Computed values

## Ga2Ge2Te5 (space group R3m)
r²SCAN+rVV10 results
remark: doubtful: it includes the strain energy of another functional's geometry
formation enthalpy: -0.15 eV per atom

## nickel (Ni), spins alternating (111) planes
PBE results
remark: doubtful: it includes the strain energy of another functional's geometry
energy with respect to the ferromagnetically initialized state: 56.44 meV per Ni atom

## S2Se2SnV (space group P-3m1)
PBE+D3(BJ) results
net magnetization: 0.19 Bohr magnetons per atom

## ordered PbHf0.5Zr0.5O3 (space group R3m)
PBEsol results
effective mass of electrons: 0.35 m₀

## WMoSe4, sheet, +2% biaxial strain in its plane
PBE results
remark: without LO-TO splitting
highest-frequency Γ mode without LO–TO splitting: 326 1/cm

## ZrAu2 (space group I4/mmm)
PBE results
DOS within ~0.2 eV of EF: 0.587 states/eV per atom
mean Fermi velocity ⟨vF⟩: 2.383 10⁵ m/s

## InBN2 (space group Pmm2)
r²SCAN+D3(BJ) results
ρ: 4.741 g/cm^3
average nearest-neighbor distance ⟨dNN⟩: 1.616 angstrom
lattice parameter along the a axis: 2.861 angstrom
lattice constant b: 6.840 angstrom
lattice parameter c: 11.00 angstrom
mean distance between the indium site and the 3 closest atoms: 2.003 angstrom

## AlAs2B, two-dimensional crystal
RPBE+D3 results
EA: 3.76 eV

## BiSbI6, sheet, +2% uniaxial strain along a shortest lattice vector
HSE06 results
calculated bandgap energy: 2.89 eV

## AlB2-type zirconium boride, +1.2% uniaxial strain along [11-20]
r2SCAN results
volume: 10.4 Å3/atom
expt.: unstrained ZrB2 (P6/mmm): volume 10.18 Å³/atom (diffraction)

## HfMoN2 (space group P-6m2), +1% biaxial strain in the (0001) plane
PBEsol results
remark: without LO-TO splitting
highest-frequency Γ mode without LO–TO splitting: 545 1/cm

## ordered Hf0.5Zr0.5S2 (space group P-3m1), +4.5% biaxial strain in the (0001) plane
GW (G0W0 from PBE) results
calculated minimum direct band gap: 2.161 eV

## GeSiTaTi (space group Pmmm), +2% biaxial strain in the (001) plane, other dimensions held
PBE results
average nearest-neighbor distance ⟨dNN⟩: 2.628 angstrom
shortest center-to-vertex distance in the Ti coordination polyhedron: 2.611 angstrom
distance from titanium to the furthest atom in its first coordination sphere: 2.616 angstrom

## BaTiN2 (space group P-6m2)
PBEsol results
remark: doubtful: it relaxed to a cell whose proportions differ from the given one's by over 8%
DOS within ~0.2 eV of EF: 0.532 states/eV per atom
mean Fermi velocity ⟨vF⟩: 2.830 10⁵ m/s
spin polarization P close to the Fermi level: 35.53 %
highest spin moment of any atom: 0.815 Bohr magnetons

## BiCo2In (space group P21), at 4 GPa
WC results
calculated bandgap energy: 0.00 eV

## In2AsSb (space group P3m1), +1.5% uniaxial strain along [0001]
HSE03 results
calculated bandgap energy: 0.00 eV
expt.: InAs0.50Sb0.50 (alloy, zinc blende, F-43m): band gap 0.11 eV (film, 5 K, magneto-infrared transmission)

## iron(III) oxychloride (FeOCl) (space group P2/c), -1.5% uniaxial strain along [100]
LDA+U results
highest spin moment of any atom: 4.009 Bohr magnetons

## potassium metaniobate (KNbO3) (space group Amm2)
GW (G0W0 from PBE) results
calculated minimum direct band gap: 4.492 eV

## MnNi2Pd (space group P4mm)
PBE results
DOS within ~0.2 eV of EF: 1.135 states/eV per atom
spin polarization P close to the Fermi level: -64.25 %
highest spin moment of any atom: 3.683 Bohr magnetons

## rutile tantalum(IV) oxide (space group P42/mnm)
PBE results
volume: 12.0 Å3/atom
expt.: TaO2 (I41/a): volume 11.31 Å³/atom (diffraction)

## Ba2InSe5Y (space group Cmc21), +0.5% biaxial strain in the (001) plane
HSE06@PBE results
calculated bandgap energy: 1.98 eV
expt.: unstrained Ba2InSe5Y (Cmc21): band gap 2.31 eV (powder, diffuse reflectance)

## PbSnCS (space group P3m1)
rev-vdW-DF2 results
DOS at EF: 0.068 states/eV per atom

## HfPtS4 (space group P2/m), +1.5% biaxial strain in the (100) plane
HSE06@PBE results
calculated minimum direct band gap: 1.856 eV

## ordered Al0.5In0.5 (space group P-6m2)
r2SCAN results
DOS within ~0.2 eV of EF: 0.425 states/eV per atom

## elemental phosphorus (P) (space group Cmce)
LDA results
DOS within ~0.4 eV of EF: 0.093 states/eV per atom
highest Γ-point phonon frequency of the simulation cell: 445.7 1/cm

## ordered Hf0.5Ti0.5Ge (space group Pmma), -3.6% uniaxial strain along [001]
TPSS results
DOS within ~0.2 eV of EF: 0.474 states/eV per atom

## WMo (space group Cmme), +2% biaxial strain in the (010) plane
PBEsol results
calculated bandgap energy: 0.00 eV

## lanthanum digermanide (LaGe2) (space group P-3m1)
PBE results
DOS within ~0.2 eV of EF: 0.623 states/eV per atom
mean Fermi velocity ⟨vF⟩: 5.614 10⁵ m/s

## Li7Mn4IrO12 (space group C2)
rSCAN results
net magnetization: 0.58 Bohr magnetons per atom

## hexagonal trisodium phosphide
r²SCAN+rVV10 results
volume: 22.6 Å3/atom
expt.: volume 23.32 Å³/atom (165 K, diffraction)

## 2H-SSeW
TPSS results
calculated minimum direct band gap: 1.717 eV
expt.: SSeW (alloy, P63/mmc): optical gap 1.77 eV (1 layer, micro-photoluminescence peak)

## Cu3Mn2 (space group I4/mmm)
PBEsol results
calculated bandgap energy: 0.00 eV